Computed values

- NiSe2 (No. 205): DFT (PBEsol) density 7.264 g/cm³, mean distance to the nearest neighbour 2.414 Å, lattice constant a 5.829 Å, mean distance from the Ni site to its 6 nearest neighbours 2.414 Å; vs experiment: density 6.792 g/cm³ (pyrite, powder, X-ray), a = 5.961 Å (diffraction)
- Ca6AlSnO2 (No. 225), +1.5% equibiaxial strain in (001): r2SCAN meta-GGA density 3.046 g/cm³, mean distance to the nearest neighbour 2.612 Å, shortest distance from Sn to its first shell of neighbours 3.412 Å, longest distance from Sn to its first shell of neighbours 3.464 Å, strain normal to the (001) plane -1.575 %